Calculated properties

| Crystal | Symmetry | Case | Method | Remark | Formation energy [eV/atom] | observed |
|---|---|---|---|---|---|---|
| PdPtBr6 | R-3 | - | HSE06 | - | -0.27 | - |
| Ba3PbZr2O9 | P-3m1 | - | PBEsol | - | -2.85 | - |
| osmium tetraphosphide (OsP4) | C222_1, No. 20 | - | TPSS | - | -0.31 | - |
| ZrNiCuSi2 | I-4m2, No. 119 | - | HSE06 | - | -0.72 | - |
| HfGe | Fm-3m, No. 225 | - | HSE06 | doubtful: it includes the strain energy of another functional's geometry | -0.68 | - |
| Pb4Zr3O10 | I4/mmm, No. 139 | - | HSE06 | - | -2.27 | - |
| Pt2Al | Cmc21 | - | HSE06 | - | -0.82 | Pt2Al (Pmma): formation enthalpy = -264 kJ/mol, or -0.9121 eV/atom (quoted from the de Boer 1988 and Pretorius 1991 compilations) |
| TaNb2C2 | Immm, No. 71 | - | PBEsol | - | -0.64 | - |
| Li6AsP | P-3m1, No. 164 | 2/2 SL | r2SCAN | - | -0.83 | - |
| Sn4STe3 | C2/m, No. 12 | - | r2SCAN | - | -0.28 | - |
| HfTaSi | Ima2, No. 46 | - | HSE06 | - | -0.72 | - |
| Ta2V3Re | R-3m, No. 166 | - | r2SCAN | - | -0.33 | - |
| Hf2ZrTa3Cr6 | Cmmm, No. 65 | - | r2SCAN+rVV10 | - | 0.15 | - |
| In5GaAs6 | C222 | - | PET-MAD-S 1.6 (machine-learned potential) | - | -0.38 | - |
| calcium monoaluminate (CaAl2O4) | P6_322, No. 182 | - | r2SCAN | - | -3.19 | CaAl2O4 (amorphous): formation enthalpy = -550 kcal/mol |
| InGa3P4 | P3m1, No. 156 | - | r2SCAN | - | -0.45 | - |
| barium metavanadate (BaV2O6) | C222, No. 21 | - | HSE06 | - | -2.73 | formation enthalpy = -2280 kJ/mol (298 K, thermochemical tables) |
| Sn4TiS4Se6 | P3m1, No. 156 | - | r2SCAN+D3(BJ) | - | -0.66 | - |
| Ca4TeSBr2 | P2/m | - | PET-OMat-S (machine-learned potential) | - | -1.63 | - |
| Hg2Pb2AsP2Sb | C2, No. 5 | - | PBEsol | - | 0.19 | - |
| RbZnP | P-6m2, No. 187 | - | PBEsol | - | -0.41 | - |
| HfTa3CN3 | P3m1 | - | PBEsol | - | -1.24 | - |
| Bi2InTe3SeCl | Cm, No. 8 | - | MS-PBEl | doubtful: it includes the strain energy of another functional's geometry | -0.32 | - |
| La3FeSn | P4mm | - | N12 | - | -0.44 | - |
| BeZn3SSe3 | P3m1, No. 156 | - | SCAN+rVV10 | - | -0.83 | - |
| Ti3GaC2 MAX phase | - | - | LDA | doubtful: it includes the strain energy of another functional's geometry | -0.92 | - |
| Cu2CdSnTe4 | I-42m | - | HSE06 | doubtful: it includes the strain energy of another functional's geometry | -0.35 | - |
| ZrNbAs2 | P-6m2, No. 187 | - | LDA | doubtful: it includes the strain energy of another functional's geometry | -0.86 | - |
| fluorite-type Al2Cu | Fm-3m | - | LDA | - | -0.22 | Al2Cu (θ, I4/mcm): formation enthalpy = -40.2 kJ/mol |
| SrHgAsI | R-3m, No. 166 | - | optB88-vdW | - | -1.06 | - |
| Zn5S3Te2 | R3m, No. 160 | - | PET-OMAD-S (machine-learned potential) | - | -0.59 | - |
| Cr2WRh9 | P-3m1, No. 164 | - | r2SCAN-L | doubtful: it includes the strain energy of another functional's geometry | -0.15 | - |